DFT results

intermetallic YZrRe3Ir (P63mc), (10-11) face / r2SCAN / surface energy σ: 2.68 J m-2
TaSb3O10 (P1) / HSE06 / computed Eg^dir: 3.43 eV
ZnAl3GeN5 (P1) / r2SCAN / total magnetic moment per atom: 0.00 μB per atom
Ta3Fe2Ru2 (I4/mmm) / r2SCAN / heat of formation: -0.24 eV atom⁻¹
NiO (Fm-3m), neutral Ni vacancy / r²SCAN+U / net magnetic moment of the vacancy supercell relative to the pristine supercell: 0.00 Bohr magnetons
Ta28AgTe4Se4 (Cmmm) / r²SCAN+rVV10 / density ρ: 13.39 g/cm^3 / decomposition energy (negative if stable): 41 meV/atom / atomization energy per atom: 7.18 eV atom⁻¹ / density of states at the Fermi energy: 0.69 per eV per atom
barium lead telluride BaPbTe2 (R-3m) / r²SCAN+rVV10 / total magnetic moment per atom: 0.00 μB per atom
intermetallic YAu4In5Sn2 (P-42m) / PBEsol / shear modulus μ: 19 GPa / Young's modulus E: 52 GPa
barium zirconium titanium nitride Ba3ZrTi2N6 (Pmmn) / r2SCAN / density ρ: 5.66 g/cm^3 / decomposition energy (negative if stable): 11 meV/atom / atomization energy per atom: 5.68 eV atom⁻¹
magnesium scandium oxide Mg5Sc2O8 (Immm) / r2SCAN / density ρ: 3.60 g/cm^3 / atomization energy per atom: 5.77 eV atom⁻¹
calcium nickel boride CaNi4B (P6/mmm), H(i) defect / PBEsol / interstitial hydrogen binding energy: 0.61 eV / relaxation volume Ω_rel of an interstitial hydrogen atom: 2.3 Å3 / total magnetic moment of the cell with one extra H atom relative to the pristine cell: 0.00 Bohr magnetons
La2Pd2Pb (P4/mbm) / r2SCAN / density ρ: 9.16 g/cm^3 / decomposition energy (negative if stable): -41 meV/atom / atomization energy per atom: 4.68 eV atom⁻¹ / density of states at the Fermi energy: 0.52 per eV per atom
Mg2HfTi2CN4 (R-3m) / r2SCAN / shear modulus μ: 163 GPa / Young's modulus E: 390 GPa
Fe9Si12B3O40NH8 (P1) / r²SCAN+U+rVV10 / exfoliation energy per unit area: 6.5 meV/Å^2
cesium silver scandium iodide Cs2AgScI6 (I4/m) / r2SCAN / density ρ: 4.72 g/cm^3 / decomposition energy (negative if stable): 28 meV/atom / atomization energy per atom: 2.95 eV atom⁻¹
YbBO3 (R-3c) / r2SCAN / volume: 11.4 Å3/atom; vs measured: YbBO3 (P63/mcm): volume = 10.53 Å³/atom (diffraction)